Simulation summary

| Compound | Space group | System | Theory | Remark | Result | experimental value |
|---|---|---|---|---|---|---|
| Mo2W5 | Fmmm | - | DFT-PBE | without LO-TO splitting | highest phonon wavenumber at q = 0 (without LO–TO splitting) 243 cm⁻¹ | - |
| NiPtNb | Imm2 | - | DFT-PBEsol | - | ρ_calc 13.55 g/cc; average nearest-neighbor distance 2.672 angstrom; cell parameter a 2.764 angstrom; b lattice parameter 3.750 angstrom; c lattice constant 8.196 angstrom; mean distance d_avg of the 12 nearest atoms from the Nb site 2.718 angstrom | - |
| Al5Mo | P6322 | - | DFT (LDA) | - | near-Fermi-level density of states (DOS, window half-width ≈ 0.4 eV) 0.199 states/eV per atom | - |
| In4SbAs3 | Cmmm | - | SevenNet-l3i5 (machine-learned potential) | without LO-TO splitting | highest phonon wavenumber at q = 0 (without LO–TO splitting) 126 cm⁻¹ | - |
| HgCdSe2 | P-4m2 | -1% equibiaxial strain in (001) | Stillinger-Weber (force field) | - | lowest optical phonon frequency at Γ (imaginary shown as negative) 82.46 cm⁻¹ | - |
| Mo2S3Se | C2/m | +1.6% biaxial strain in the (100) plane, other dimensions held | DFT (LDA) | doubtful | electron effective mass 0.65 m0 | - |
| InGa3O6 | R3 | - | PBE0 | - | computed energy band gap 4.2 eV | (In0.25Ga0.75)2O3 (alloy): band gap 4.55 eV (film) |
| SnPtS4 | P-3m1 | +1% biaxial strain in the (0001) plane | PBE+D3(BJ) | doubtful | orientationally averaged effective hole mass (harmonic average) 1.150 m0 | - |
| GaAlSc2As4 | P4/mmm | - | PET-MAD-S 1.6 (machine-learned potential) | - | G_VRH 40.91 GPa; isotropic Young's modulus in the Voigt–Reuss–Hill (VRH) scheme 105.2 GPa; C11 152.6 GPa; C12 55.92 GPa; C13 42.32 GPa; C33 150.4 GPa | - |
| CuAu-ordered GaAlN2 | P-4m2 | - | PBE+D3(BJ) | - | computed lowest direct bandgap 2.794 eV | - |
| YSeH | P-6m2 | -1.2% uniaxial strain along [11-20] | DFT (LDA) | without LO-TO splitting | highest phonon wavenumber at q = 0 (without LO–TO splitting) 1176 cm⁻¹ | - |
| Cd5S2Se2Te | I-4m2 | - | DFT-PBEsol | - | lowest optical phonon frequency at Γ (imaginary shown as negative) 29.28 cm⁻¹ | - |
| MnAuSb | I-4m2 | - | DFT-PBEsol | - | near-Fermi-level density of states (DOS, window half-width ≈ 0.4 eV) 0.288 states/eV per atom; maximum spin magnetic moment on a single atom 4.087 μ_B; G_VRH 21.19 GPa; isotropic Young's modulus in the Voigt–Reuss–Hill (VRH) scheme 59.27 GPa; Poisson's ratio (Voigt–Reuss–Hill average) 0.399; polycrystalline longitudinal sound velocity 3.612 km/s | MnAuSb (F-43m): ordered moment 4.2 μB (for Mn) |
| MnSiO4 | Cmmm | - | DFT-PBE | - | cell volume per atom 9 Å^3/atom | - |
| SnGeO4 | P2/c | -1% equibiaxial strain in (001) | PET-MAD-S 1.6 (machine-learned potential) | - | cell volume per atom 10 Å^3/atom | - |
| ZnSn5SSe5 | Pm | - | PBE0@PBE | - | computed lowest direct bandgap 2.206 eV | - |
| Si4CGe3 | Amm2 | - | revPBE | - | near-Fermi-level density of states (DOS, window half-width ≈ 0.2 eV) 0.112 states/eV per atom | - |
| WTi2 | Cmmm | - | DFT (r2SCAN) | doubtful: it includes the strain energy of another functional's geometry | formation energy from the elements 0.1 eV per atom | - |
| Pb2Ni3 | R-3m | - | LDA (VWN) | - | near-Fermi-level density of states (DOS, window half-width ≈ 0.2 eV) 0.710 states/eV per atom | - |
| BiSbTe3 | - | sheet | MACE-MPA-0 (machine-learned potential) | without LO-TO splitting | highest phonon wavenumber at q = 0 (without LO–TO splitting) 174 cm⁻¹ | - |
| NaCsGeF6 | F-43m | - | DFT-PBE | doubtful | orientationally averaged effective hole mass (harmonic average) 7.950 m0 | - |
| Ga2LiNaSe4 | C2221 | - | PET-OMat-S (machine-learned potential) | - | lowest optical phonon frequency at Γ (imaginary shown as negative) 23.48 cm⁻¹ | - |
| Al2NiTi | Pmc21 | +3% biaxial strain in (100), no Poisson relaxation | DFT (r2SCAN) | - | near-Fermi-level density of states (DOS, window half-width ≈ 0.2 eV) 0.765 states/eV per atom | - |
| HfZrCaPbO6 | F-43m | - | SevenNet-0 (machine-learned potential) | - | formation energy from the elements -2.8 eV per atom | - |
| HfTiNb2N4 | P2/m | +1.5% biaxial strain in the (001) plane, other dimensions held | DFT-PBEsol | - | average nearest-neighbor distance 2.184 angstrom; d_min(Hf–first shell) 2.200 angstrom; largest Hf–ligand distance in the first coordination shell 2.202 angstrom | - |
| CdMg3O4 | Pm-3m | +2% equibiaxial strain in (110) | DFT-PBEsol | - | static dielectric constant ε0 22 | - |
| TiHfLaLiO6 | F-43m | - | rSCAN | - | computed energy band gap 2.9 eV | - |
| Sb2Al3P4As | R3m | - | revTPSS | - | near-Fermi-level density of states (DOS, window half-width ≈ 0.2 eV) 0.249 states/eV per atom | - |
| Ru2Ta4C3N3 | P-62m | +3% equibiaxial strain in (10-10) | DFT-PBE | doubtful | near-Fermi-level density of states (DOS, window half-width ≈ 0.4 eV) 0.557 states/eV per atom | - |
| Cd2AgAu | Fm-3m | - | DFT-PBE | without LO-TO splitting | highest phonon wavenumber at q = 0 (without LO–TO splitting) 119 cm⁻¹ | - |
| alpha-germanium | - | P = 3 GPa | CHGNet 0.3.0 (machine-learned potential) | - | cell volume per atom 23 Å^3/atom | Ge (Fd-3m) at ambient pressure: volume 22.64 Å³/atom (298 K, diffraction) |
| yttrium niobate (YNbO4) | Cmmm | - | DFT-PBEsol | - | electron effective mass 0.83 m0 | - |